{"compound": "rh-indium oxide(0001) surface", "system": "film 7.4 angstroms in thickness", "method": "PBEsol+D3(BJ)", "electron affinity [eV]": 5.32, "experiment": "In2O3 (Ia-3): electron affinity = 4.5 eV"}
{"compound": "TaMoN", "space_group": "P4/nmm", "system": "O substituting for N, 1 in 8", "method": "DFT (LDA)", "density of states within about 0.4 eV of the Fermi level [states/eV per atom]": 0.285}
{"compound": "ordered CsBr₀.₅I₀.₅", "space_group": "P4/mmm", "method": "r2SCAN+D3(BJ)", "remark": "doubtful: it includes the strain energy of another functional's geometry", "formation energy [eV/atom]": -2.09}
{"compound": "InAl3O6", "space_group": "R3", "method": "DFT-r2SCAN", "volume [Å³/atom]": 9.4}
{"compound": "ordered Mg₀.₂Zn₀.₈O(100) surface", "space_group": "C2/m", "system": "film 13.0 angstroms in thickness", "method": "HSEsol", "theoretical band gap [eV]": 1.12, "experiment": "Mg0.2Zn0.8O (wurtzite, P63mc): band gap = 3.58 eV (film, 300 K, UV-Vis transmittance and reflectance)"}
{"compound": "InGa₅AsSb₅", "space_group": "Cm", "method": "PET-OMat-S (machine-learned potential)", "bulk modulus [GPa]": 44}
{"compound": "AgCuNiSn(110) surface", "space_group": "F4̄3m", "system": "film 8.9 angstroms in thickness", "method": "DFT-PBE", "mean distance to the nearest neighbour [Å]": 2.633, "distance between the film's outermost nuclei [Å]": 7.467, "shortest distance between two atoms [Å]": 2.581}
{"compound": "aluminum nitride (AlN)", "space_group": "F4̄3m", "system": "(110) face, film 20.1 angstroms in thickness", "method": "DFT-PBEsol", "ionization energy [eV]": 5.73, "experiment": "AlN (P63mc): ionisation energy = 9.5 eV (air-exposed epitaxial film, unchanged after sputter and anneal, synchrotron ARUPS)"}
{"compound": "MgZn₂S₃(010) surface", "space_group": "Cc", "system": "film 17.2 angstroms in thickness", "method": "HSE06@PBE", "theoretical band gap [eV]": 3.91}
{"compound": "HfSnO4", "space_group": "Cmmm", "system": "(100) surface, 13.6 Å film", "method": "DFT-PBEsol", "surface energy [J/m2]": 1.06}
{"compound": "InH₃O₃", "space_group": "P6₃/m", "method": "AM05", "theoretical band gap [eV]": 2.63, "experiment": "InH3O3 (Im-3): band gap = 5.15 eV"}
{"compound": "magnesium scandium sulfide (MgSc₂S₄)", "space_group": "I4₁/amd", "system": "Ti atom occupying a Sc lattice site, sublattice concentration 1/8", "method": "MACE-MPA-0 (machine-learned potential)", "substitution energy [eV]": 1.63}
{"compound": "chalcopyrite copper indium diselenide(110) surface", "space_group": "I4̄2d", "system": "film 12.2 angstroms in thickness", "method": "DFT-PBEsol", "electron affinity [eV]": 4.55, "experiment": "CuInSe2 (chalcopyrite, I-42d): electron affinity = 4.6 eV (p-type)"}
{"compound": "MgZnO2", "space_group": "R-3m", "system": "(10-10) surface, 5.3 Å film", "method": "DFT (LDA)", "ionization energy [eV]": 5.26}
{"compound": "cesium silver indium chloride double perovskite", "method": "DFT-PBEsol", "lattice constant a [Å]": 10.38, "density [g/cm³]": 4.164, "mean distance to the nearest neighbour [Å]": 2.772, "mean distance from Cs to its 12 nearest neighbours [Å]": 3.671, "experiment": "a = 10.481 Å (cubic double perovskite (elpasolite), powder XRD)"}
{"compound": "NiWO4", "space_group": "P2/c", "system": "(001) surface, 7.3 Å film", "method": "DFT (LDA)", "largest spin moment on one atom [μB]": 1.437}